First-principles data

Formula  Space group  System  Functional  Remark  E_vac − E_VBM [eV]  expt.
brookite titanium dioxide (010)  Pbca  t_film = 9.2 Å  GGA-PBEsol  -  7.9  TiO2 (anatase, I41/amd): ionisation energy = 7.3 eV (valence band maximum relative to vacuum)
wurtzite cadmium sulfide (11-20)  -  t_film = 6.2 Å  GGA-PBEsol  -  6.1  CdS (P63mc): ionisation energy = 7.26 eV (photoemission)
GeSiO4  C2221  (110) surface, 5.0 Å film  vdW-DF-cx  -  8.4  -
AlBN2  P3m1  (11-20) surface, 7.1 Å film  WC  -  5.0  -
In3Ga2P3As2 (11-20)  R3m  t_film = 8.2 Å  r²SCAN+D3(BJ)  -  5.3  -
chalcopyrite cadmium germanium arsenide (110)  -  t_film = 8.4 Å  r²SCAN+D3(BJ)-ATM  -  5.2  -
CaCl2  -  (001) film, about 10 Å thick, with Sr for the outermost Ca  GGA-PBEsol  -  6.2  -
wurtzite ZnS  P63mc  (10-10) surface, 9.8 Å film  GGA-PBEsol  -  6.0  ZnS (phase not stated): ionisation energy = 7.5 eV (photothreshold)
CdI2-type H2ZnO2  -  two-dimensional crystal, 4 monolayers  PBE+D3(BJ)  -  3.8  -
3R-MoS2  R3m  sheet, 3 layers  r²SCAN  doubtful  5.5  MoS2 (2H monolayer, P63/mmc): ionisation energy = 6.02 eV (monolayer, UPS)
2H-SnS2  P-3m1  sheet, 3 layers  PBE+D3(BJ)  -  6.7  SnS2 (P-3m1): ionisation energy = 6.54 eV
Sb2Se2Te  R3m  sheet, 3 layers  r²SCAN+D3(BJ)  doubtful  4.3  -
CdZnSSe (010)  Pmc2_1  t_film = 21.1 Å  GGA-PBEsol  -  5.6  -
α-lead(II) oxide  P4/nmm  two-dimensional crystal, 1-layer  DFT-LDA  -  4.9  -
wurtzite gallium phosphide (10-10)  P6_3mc  t_film = 10.1 Å  HSE06@PBE  -  5.7  GaP (F-43m): ionisation energy = 5.86 eV
SnGe3 (100)  Pmn2_1  H-passivated thin film, t = 8.4 Å  GGA-PBE  -  4.7  -